compound, symmetry, system, experiment, functional, remark, result
InGaZnO4, R3m, "H substituting for Ga, 1 in 4", -, r2SCAN+rVV10, -, total spin magnetic moment of the cell 2 μ_B; maximum spin magnetic moment on a single atom 0.202 μ_B
ordered Y2Hf0.5Zr0.5C3, "C2/m, no. 12", -, -, PBEsol, -, theoretical band gap 0.00 eV
V3Ir, "Fm-3m, no. 225", -, V3Ir (Pm-3n): volume 13.70 Å³/atom (diffraction), PBEsol, -, V/N 13.1 A^3/atom
Ti4Ru3Cu, "Pmmm, no. 47", "Ta dopant on a Ti site (Ta_Ti) (next to 4 Cu and 4 Ru), 1 in 16", -, rev-vdW-DF2, doubtful: it includes the strain energy of another functional's geometry, substitution energy 0.52 eV
Mg3CdPdPtCu6, "R3m, no. 160", -, -, PBEsol, -, density of states N(E) averaged over approximately E_F ± 0.4 eV 0.315 states/eV per atom; ΔE_mix vs. R-3m Mg4PdPtCu6 and R-3m Cd4PdPtCu6 -3.235 meV/atom
ZrTaPtGe2, "Cm, no. 8", -, -, PBEsol, -, E_form -0.62 eV/atom
PuOsB2, "Pnma, no. 62", "W dopant on a Pu site (W_Pu), 1 in 8", -, PET-OMat-S (machine-learned potential), -, substitution energy 2.00 eV
HfNb2CN2, "I4mm, no. 107", "P dopant on a C site (P_C), 1 in 5", -, PET-MAD-S 1.6 (machine-learned potential), -, substitution energy 1.44 eV